Simulation summary

According to GFN1-xTB (tight binding), alpha-tin in Fd-3m, #227 ((001)-plane biaxial strain: +1.5%) has a volume of 34.8 Å³/atom. Experimentally, unstrained Sn (Fd-3m) has a volume of 34.19 Å³/atom (diffraction).